CuInO2 [P4mm], at 12 GPa by PBE+D3(BJ) → D(E) averaged from about 0.2 eV below to about 0.2 eV above E_F 0.258 states/eV per atom, mean magnitude of the group velocity on the Fermi surface 6.204 10⁵ m/s
Ge5SiN8 [I-4], (100) biaxial strain, ε = -3% by PET-OMAD-S+D3(BJ) (machine-learned potential) → E(ε) − E(0) 13.78 meV atom⁻¹, average in-plane normal stress (+ tensile, − compressive) -6.466 GPa
FeNiSi2 [Pmn2_1], (001) biaxial strain, ε = -1.5% by GGA-PBEsol → unit cell dimension a 2.885 Å, b 5.218 Å, cell parameter along the c axis 6.048 Å, density ρ 6.226 g/cm^3, mean NN distance 2.257 Å, minimum first-shell coordination distance d_min of Si 2.245 Å
MnReS4 [P-1] by MACE-MPA-0+D3(BJ) (machine-learned potential) → volume per atom 18 Å³/atom
stannite Cu2ZnSiS4 by MACE-MPA-0 (machine-learned potential) → single-crystal elastic constant C44 46.10 GPa, Poisson's ratio (Voigt–Reuss–Hill average) 0.316, polycrystalline P-wave velocity 5.573 km s⁻¹, v_t (polycrystal) 2.888 km s⁻¹, Debye temperature from elastic constants 364.2 K
Ga2TeS [Ima2], +1.5% biaxial strain in the (001) plane by HSE06@PBE → calculated min. direct gap 0.614 eV
WTaSi4 [Cmme] by GGA-PBEsol → D(E) averaged from about 0.4 eV below to about 0.4 eV above E_F 0.231 states/eV per atom
TiTaAl2 [Amm2] by PET-MAD-S 1.6 (machine-learned potential) → formation energy from the elements -0.4 eV/atom
cubic BaTiO3 [Pm-3m] by GGA-PBE → volume per atom 13 Å³/atom; vs experiment: volume 12.86 Å³/atom (diffraction)
LaSi2TaO8 [I-4m2] by GGA-PBEsol → lowest zone-center optical phonon frequency (negative if imaginary) 88.93 cm^-1
BiSbAs2O10 [P-1] by WC → calculated min. direct gap 0.980 eV
NbW2Mo [P4mm] by GGA-PBEsol → ab-plane ρ × λ 7.995 10⁻¹⁶ Ω m², ρλ along the c-axis 8.138 10⁻¹⁶ Ω m²
8H-SiC [P63mc], +3% biaxial strain in the (0001) plane by PET-MAD-S 1.6 (machine-learned potential) → E(ε) − E(0) 30.21 meV atom⁻¹, average in-plane normal stress (+ tensile, − compressive) 14.84 GPa
Al2AsSb [R3m] by GGA-PBEsol → effective mass of electrons 0.10 m_0
WMo2VS8 [Imm2], (010) biaxial strain, ε = -1.2% by DFT-LDA → D(E) averaged from about 0.4 eV below to about 0.4 eV above E_F 0.275 states/eV per atom, E(ε) − E(0) 4.485 meV atom⁻¹, average in-plane normal stress (+ tensile, − compressive) -3.670 GPa
stishovite (SiO2) [P42/mnm] by GGA-PBE → single-crystal elastic constant C33 691.5 GPa, single-crystal elastic constant C44 229.0 GPa, Poisson's ratio (Voigt–Reuss–Hill average) 0.201, polycrystalline P-wave velocity 11.42 km s⁻¹, v_t (polycrystal) 6.985 km s⁻¹, Debye temperature from elastic constants 1146 K; vs experiment: C33 776 GPa (stishovite (rutile structure), 298 K), C44 252 GPa (stishovite (rutile structure), 298 K), Poisson's ratio 0.204 (ultrasonic sound velocities), longitudinal speed of sound 11.9 km/s (stishovite), transverse speed of sound 7.16 km/s (stishovite, 300 K), Debye temperature 1183 K (single crystal, from elastic constants, mean sound speed from measured single-crystal elastic constants)
B-Ta2O5, (001) biaxial strain, ε = +1.2% by HSE06@PBE → calculated min. direct gap 5.131 eV; vs experiment: unstrained Ta2O5 (Amm2): band gap 4.0 eV (powder, diffuse reflectance)
CSi3 [R3m], +2.4% biaxial strain in the (0001) plane, other dimensions held by GGA-PBEsol → D(E) averaged from about 0.2 eV below to about 0.2 eV above E_F 0.207 states/eV per atom, mean magnitude of the group velocity on the Fermi surface 6.919 10⁵ m/s, average in-plane normal stress (+ tensile, − compressive) 3.706 GPa
Be2GaN2Cl [P-6m2], with the lattice vectors of Be2LuN2Cl by HSE06@PBE → calculated min. direct gap 1.983 eV
SiSn [Pmma], (001) biaxial strain, ε = -0.75% by RPBE → calculated E_gap 0.0 eV
GeSi15 [Amm2], +1.5% (010) biaxial strain, out-of-plane dimension fixed by optB88-vdW → calculated min. direct gap 0.807 eV
Sn2PtSSe5, sheet, under an in-plane biaxial strain of +3% by PET-MAD-S 1.6+D3(BJ) (machine-learned potential) → E(ε) − E(0) 20.46 meV atom⁻¹, mean normal membrane stress (tension positive) 2.538 N/m
L11 PdPt [R-3m] by r²SCAN → density ρ 16.57 g/cm^3, mean NN distance 2.766 Å, unit cell dimension a 2.766 Å, cell parameter along the c axis 13.68 Å, ⟨d⟩ from the Pd site to its 12 NNs 2.775 Å
In4Se3S [R3m], (0001) biaxial strain, ε = -1.6% by r2SCAN+D3(BJ) → calculated min. direct gap 0.929 eV
SbNbS4 [P-6m2] by r2SCAN+rVV10 → D(E) averaged from about 0.2 eV below to about 0.2 eV above E_F 0.700 states/eV per atom
TaMoPt4Si6 [Pm] by MACE-MPA-0 (machine-learned potential) (remark: without LO-TO splitting) → highest optical phonon frequency at Γ 355 cm^-1
GeSi3O8 [P321], +2% (0001) biaxial strain, out-of-plane dimension fixed by GGA-PBE → calculated min. direct gap 4.515 eV
PbCdTe2 [Pmn21] by rev-vdW-DF2 (remark: doubtful) → harmonic average of the effective mass of holes over crystal directions 0.371 m_0
rutile-type CaBr2 by SevenNet-0+D3(BJ) (machine-learned potential) → volume per atom 33 Å³/atom; vs experiment: CaBr2 (Pnnm): volume 32.74 Å³/atom (diffraction)
SnPt2S6 [P-3m1] by PBE+D3(BJ) → volume per atom 19 Å³/atom
In2GaAl3N6 [P3m1], at 2.5 GPa by GGA-PBE → calculated min. direct gap 1.069 eV
SnSi6Ge7 [C2], -1% biaxial strain in the (100) plane by GGA-PBE → calculated E_gap 0.5 eV